Computed values

Q: What does r2SCANh give for NaHgPO4 [Cmcm]?
A: The calculated widest DOS gap near the Fermi level E_F is 3.093 eV and the calculated energy gap between occupied and unoccupied states is 3.093 eV.

Q: What does GGA-PBEsol give for a (101) slab of Ga₃Ti₅ [I4/mcm] (film thickness 6.6 Å)?
A: The work function is 3.88 eV.

Q: What does HSE give for a (112̄0) slab of AlGa₂Ni₄Y [R3̄m] (film thickness 6.0 Å)?
A: The calculated band gap is 0.00 eV.

Task: estimate the HSE result for Li2CdSiSe4 [I-42m].
Answer: G_H 17.14 GPa, VRH Young's modulus 44.69 GPa, elastic constant C11 58.84 GPa, elastic constant C12 37.01 GPa, elastic constant C13 27.68 GPa and elastic constant C33 45.68 GPa

Task: estimate the r²SCAN result for a neutral Ni-on-Pt antisite in Fe2CoPt2Ni3 [P4mm] (32-atom cell).
Answer: D(E) averaged from about 0.4 eV below to about 0.4 eV above E_F 0.632 states/eV per atom, spin polarization near the Fermi level -51.47 %, total spin magnetic moment of the cell 44.79 Bohr magnetons and max. atomic spin moment m_s 3.310 Bohr magnetons

Q: What does GGA-PBEsol give for the point defect Hg_In in ZrAuInTe₃ [P1̄] (substituted fraction x = 1/6)?
A: The length of lattice vector a is 4.036 Å, the cell length b is 8.708 Å, the c is 9.983 Å, the ⟨d_NN⟩ (dopant site, 7-fold coordination) is 3.358 Å and the relative change in volume per atom is 0.167 %.

Task: estimate the GGA-PBEsol result for MnSr₂AsO₆ [I4/m].
Answer: length of lattice vector a 5.387 Å and c 7.733 Å

Task: estimate the r²SCAN result for Al substituting for As (site 2 of 2) in Y8GeAs4S3 [R-3m] (1 in 8).
Answer: D(E) averaged from about 0.4 eV below to about 0.4 eV above E_F 0.253 states/eV per atom

Q: What does r2SCAN+SOC give for a (010) slab of monoclinic Pt₃Si (film thickness 7.8 Å)?
A: The work function is 5.11 eV.

Task: estimate the r2SCAN+D3(BJ)+SOC result for the point defect Hf_Ta (site 1 of 2) in NbTaTi₂C₂ [P3m1] (12.5% Hf doping).
Answer: D(E) averaged from about 0.4 eV below to about 0.4 eV above E_F 0.679 states/eV per atom

Q: What does r²SCAN give for Ru₂SrBaO₆ [Imm2] (remark: doubtful: two programs disagree under PBEsol)?
A: The spectral reflectance at 589 nm is 15.55 %, the k (589 nm) is 0.685 and the k (193 nm) is 1.049.

Task: estimate the vdW-DF3-opt2 result for AuTlS2 [P4/mbm].
Answer: E_form -0.26 eV atom⁻¹

Q: What does r2SCAN+rVV10 give for the (10-10) surface of LaScCu4 [P6/mmm] (7.3 Å film)?
A: The work function is 3.88 eV.

Task: estimate the LDA result for a (001)-oriented film of LaBa₂O₃ (film thickness ~12 Å, plane indexed on the ordered lattice, Sr replacing the outermost Ba atoms).
Answer: work function 2.80 eV

Q: What does r²SCAN give for a (001) slab of CrScO₃ [Pnma] (film thickness 5.0 Å) (remark: not the ground state)?
A: The max. atomic spin moment m_s is 2.464 Bohr magnetons.

Q: What does PBEsol+U give for the point defect Mo_W in WBa₂O₅ [Pnma] (substituted fraction x = 1/4)?
A: The calculated widest DOS gap near the Fermi level E_F is 2.549 eV and the calculated energy gap between occupied and unoccupied states is 2.549 eV.
Experiment gives undoped WBa2O5 (Pnma) a band gap of 3.9 eV (powder, UV-vis diffuse reflectance).